Simulation summary

r²SCAN run on AuCrSe2 (R-3m) finished: average net Bader charge per Au atom = 0.07 e, average net Bader charge per Cr atom = 1.27 e, average net Bader charge per Se atom = -0.67 e
r2SCAN+U run on monoclinic MnNb₃O₈ (Cm, no. 8) finished: hydrostatic pressure coefficient of the energy gap = -10.6 meV/GPa, calculated band-gap deformation potential dE_g/d ln V = 1.75 eV, calculated slope of the minimum direct gap vs. ln(V/V_0) = 0.80 eV, d(log moment)/d(log volume) = 0.21, incompressibility K = 165 GPa
r2SCAN+rVV10 run on NiPtS4 (C2/m) finished: B_0 = 48 GPa
r²SCAN run on monoclinic Y₆AuP₂Se₃ (C2/m, no. 12) finished: calculated band gap E_g = 0.00 eV
r²SCAN run on tetragonal Ca₂TiPt₃Si₄ (P4̄m2, no. 115) finished: plasma frequency ω_p = 3.66 eV, v_F,rms = 4.88 ×10⁵ m/s, product of resistivity and mean free path = 18.7 ×10⁻¹⁶ Ω m², lowest Drude plasma frequency = 1.89 eV, maximum plasma energy ħω_p = 4.28 eV, ρ_0λ along the best axis = 14.1 ×10⁻¹⁶ Ω m²
r2SCAN shifted to the HSE06 gap run on orthorhombic CaZnSiO₄ (Cmcm, no. 63) finished: direct absorption onset at α = 1 μm⁻¹ = 5.54 eV, calculated absorption onset energy minus bandgap = 0.65 eV, direct absorption onset at α = 10 μm⁻¹ = 6.48 eV, optical absorption coefficient for vertical transitions at a wavelength of 589 nm = 0.00 per μm, photovoltaic efficiency limit of a 0.5 μm film from direct optical transitions = 0.0 %
r²SCAN run on tetragonal La₈Ir₅Cu (I4̄, no. 82) finished: La 5d projected DOS at the Fermi level (states/eV per La atom) = 0.23, La 4f projected DOS at the Fermi level (states/eV per La atom) = 0.028, Ir 5d projected DOS at the Fermi level (states/eV per Ir atom) = 0.070, Cu 3d projected DOS at the Fermi level (states/eV per Cu atom) = 0.022
r²SCAN run on tetragonal Sc₂AgAl (P4/mmm, no. 123) finished: ε′(633 nm) = -6.9, dielectric loss factor ε″ at 633 nm wavelength = 19
r2SCAN+rVV10 run on monoclinic AgPtCl₆ (C2/c, no. 15) finished: Ag 4d electron count per atom (filled states) = 9.6, barycentre of the filled part of the Ag 4d band referenced to the Fermi energy = -3.27 eV, Pt 5d electron count per atom (filled states) = 8.0, barycentre of the filled part of the Pt 5d band referenced to the Fermi energy = -4.21 eV, Cl 3p electron count per atom (filled states) = 5.3, barycentre of the filled part of the Cl 3p band referenced to the Fermi energy = -2.77 eV
r²SCAN run on tetragonal Li₂TaNbOs₂Si₂ (P4̄m2, no. 115) finished: calculated minimum direct energy gap = 1.75 eV, bandgap calculated with spin–orbit coupling (SOC) = 0.35 eV
r2SCAN+rVV10 shifted to the HSE06 gap run on Tl4Dy3YS8 (R-3m) finished: refractive index perpendicular to the c axis at 589 nm = 2.72, refractive index for 589 nm light polarised parallel to the c-axis = 2.82
r²SCAN run on cubic Cr₂₁Fe₂C₆ (Fm3̄m, no. 225) finished: Cr 3d electron count per atom (filled states) = 5.1, barycentre of the filled part of the Cr 3d band referenced to the Fermi energy = -2.41 eV, Fe 3d electron count per atom (filled states) = 6.5, barycentre of the filled part of the Fe 3d band referenced to the Fermi energy = -3.41 eV, C 2p electron count per atom (filled states) = 3.4, barycentre of the filled part of the C 2p band referenced to the Fermi energy = -5.17 eV
r2SCAN+U run on BaPuCl6 (R-3) finished: magnetization M = 0.50 μB/atom
HSE run on orthorhombic AgHgSI (Pmma, no. 51) finished: calculated band gap E_g = 2.34 eV
r2SCAN + spin-orbit coupling run on monoclinic BaGa₂As₂ (P2₁/c, no. 14) finished: spin splitting of the valence band = 0.00 meV, valence-band linear Rashba/Dresselhaus spin-splitting coefficient = 0.00 eV Å, conduction band spin-splitting energy = 0.00 meV, spin-splitting coefficient α_CB = 0.00 eV Å
r²SCAN run on hexagonal NiPdSi (P6̄2m, no. 189) finished: average net Bader charge per Ni atom = -0.22 e, average net Bader charge per Pd atom = -0.37 e, average net Bader charge per Si atom = 0.59 e
r²SCAN run on rhombohedral Ca₂LaMg₉ (R3̄m, no. 166) finished: Ca 3d projected DOS at the Fermi level (states/eV per Ca atom) = 0.88, La 5d projected DOS at the Fermi level (states/eV per La atom) = 1.47, La 4f projected DOS at the Fermi level (states/eV per La atom) = 0.13
r²SCAN run on SrNi2Si3 (Cmcm) finished: D(E_F) = 0.20 per eV per atom
r²SCAN run on trigonal Ti₄CSb₂P (P3̄m1, no. 164) finished: average net Bader charge per Ti atom = 1.44 e, average net Bader charge per C atom = -2.08 e, average net Bader charge per Sb atom = -0.99 e, average net Bader charge per P atom = -1.69 e
r2SCAN+U run on rhombohedral AgMn₃(BO₃)₄ (R32, no. 155) finished: E_form = -2.11 eV atom⁻¹
r²SCAN run on orthorhombic Zr₆Fe₂Zn (Immm, no. 71) finished: magnetization M = 0.00 μB/atom
r²SCAN run on orthorhombic La₃Pt₅Si (Imma, no. 74) finished: bare intraband plasma frequency ħω_p = 2.60 eV, minimum unscreened plasma energy over polarizations = 2.26 eV, position of the lowest plasmon resonance = 12.35 eV, solar absorptance of an opaque sample = 45 %, visible light transmittance of a 10 nm film = 24 %, spectral width of the indefinite-permittivity range = 0.00 eV
r²SCAN run on Sr5W3O14 (Cc) finished: hole effective mass along the b axis = 2.7 m_e, m_h* (∥ a) = 3.0 m_e, effective hole mass along the crystallographic c axis = 22 m_e
r²SCAN run on cubic U₄Re₇Si₆ (Im3̄m, no. 229) finished: mean atomic volume = 16.4 Å3/atom; vs measured: volume = 16.36 Å³/atom (diffraction)
r²SCAN run on rhombohedral TiV(PO₄)₃ (R3c, no. 161) finished: average Bader volume of Ti = 6.6 Å^3, average Bader volume of V = 6.2 Å^3, average Bader volume of P = 2.8 Å^3, average Bader volume of O = 15.8 Å^3
r²SCAN run on orthorhombic Co₂AuZn₃ (Cmmm, no. 65) finished: Co 3d projected DOS at the Fermi level (states/eV per Co atom) = 0.28, Au 5d projected DOS at the Fermi level (states/eV per Au atom) = 0.053, Zn 3d projected DOS at the Fermi level (states/eV per Zn atom) = 0.005
r2SCAN+rVV10 run on triclinic C₁₈H₁₆MnN₅O₄ (P1̄, no. 2) finished: valence-band separation E_v1 − E_v2 within the VBM spin channel = 0.30 eV
r2SCAN+rVV10 run on olivine-type Li₂ZnI₄ finished: average net Bader charge per Li atom = 0.91 e, average net Bader charge per Zn atom = 0.82 e, average net Bader charge per I atom = -0.66 e
r²SCAN run on orthorhombic NiPd₃ (Cmcm, no. 63) finished: D(E_F) = 1.20 per eV per atom
r²SCAN run on orthorhombic IrSb₂ (Pnnm, no. 58) finished: ε′(633 nm) = 14, dielectric loss factor ε″ at 633 nm wavelength = 11
r2SCAN+U run on tetragonal Ba₅Ho₈Mn₄O₂₁ (I4/m, no. 87) finished: m_h* (ab plane) = 37 m_e, effective hole mass along the crystallographic c axis = 19 m_e
r2SCAN+rVV10 run on monoclinic Cs₃La₂AcSe₆ (C2/m, no. 12) finished: shortest La–Se bond length = 3.04 Å, shortest Ac–Se bond length = 3.11 Å, shortest Cs–Se bond length = 3.60 Å